Computed values

An atomically thin sheet of PbSnO2 (+1% in-plane uniaxial strain perpendicular to the shortest lattice vector) was studied in GGA-PBE, where its ionization energy equals 4.6 eV. Within GGA-PBE, a sheet of HfS2 is found to have a directionally averaged hole effective mass (harmonic mean) of 0.258 m₀. WMo3N4 [C2/m] was studied in PET-MAD-S 1.6 (machine-learned potential), where its volume per atom equals 10 Å³ per atom. Within GGA-PBEsol, B1 lithium fluoride is found to have a volume per atom of 8 Å³ per atom. Measurements on LiF (Fm-3m) find a volume of 8.17 Å³/atom (diffraction). TiSiO4 [Cmcm] was studied in GGA-PBEsol, where its crystal density equals 3.545 g/cm³, its ⟨dNN⟩ equals 1.672 Å, its length of lattice vector a equals 5.318 Å, its b equals 7.968 Å, its lattice parameter c equals 6.188 Å and its shortest interatomic distance involving Ti equals 1.853 Å. trigonal Zr10Al6O [P-31m, No. 162] ((11-20) in-plane biaxial strain of -3.6%) was studied in r²SCAN, where its electronic density of states near the Fermi level (within about 0.4 eV) equals 0.734 states/eV per atom. Within GGA-PBE, hexagonal Cd3B2Sn3C2 [P-6m2, No. 187] is found to have a volume per atom of 18 Å³ per atom. Within PBE+D3, rhombohedral MgGeN2 (magnesium germanium nitride) [R3m, No. 160] is found to have a formation energy from the elements of -0.4 eV per atom. trigonal HfMoN2 [P-3m1, No. 164] was studied in PET-MAD-S 1.6 (machine-learned potential), where its bulk modulus B0 equals 265 GPa. Within PET-MAD-S 1.6 (machine-learned potential), CaSrF4 [R-3m] is found to have a lowest ω_opt(Γ) (< 0 if imaginary) of 109.2 cm⁻¹. Within MACE-MPA-0 (machine-learned potential), monoclinic PtPdNi2Si4 [Pm, No. 6] is found to have a volume per atom of 14 Å³ per atom. rhombohedral perovskite lanthanum gallate (+0.75% strain applied along the [0001] axis) was studied in GGA-PBE, where its volume per atom equals 12 Å³ per atom. Experimentally, unstrained LaGaO3 (R-3c) has a volume of 11.91 Å³/atom (diffraction). Within GGA-PBEsol, an atomically thin sheet of NiO2 (nickel dioxide) (biaxial strain ε∥ = +3%) is found to have an energy relative to the unstrained structure of 22.07 meV atom⁻¹ and an average in-plane stress (tensile positive) of 5.069 N/m. Within GGA-PBE, orthorhombic NbMnP [Pnma, No. 62] is found to have a maximum local spin moment of 1.170 Bohr magnetons. As measured, NbMnP (Pnma) has an ordered moment of 1.2 μB (orthorhombic Pnma, for Mn, earlier magnetic structure determination). hexagonal TiMoSe4 [P-6m2, No. 187] (+2% strain along the [0001] axis, no transverse cell relaxation) was studied in GFN1-xTB (tight binding) (remark: doubtful: it relaxed to a cell whose proportions differ from the given one's by over 8%), where its calculated bandgap equals 0.0 eV. ScAlB2N4 [P1] (P1 order with 56% unlike pairs) was studied in GGA-PBEsol (remark: doubtful: the cells may differ in a second way, such as a distortion that only some of them made, so their differences needn't come from the stated change), where its calculated bandgap equals 2.1 eV.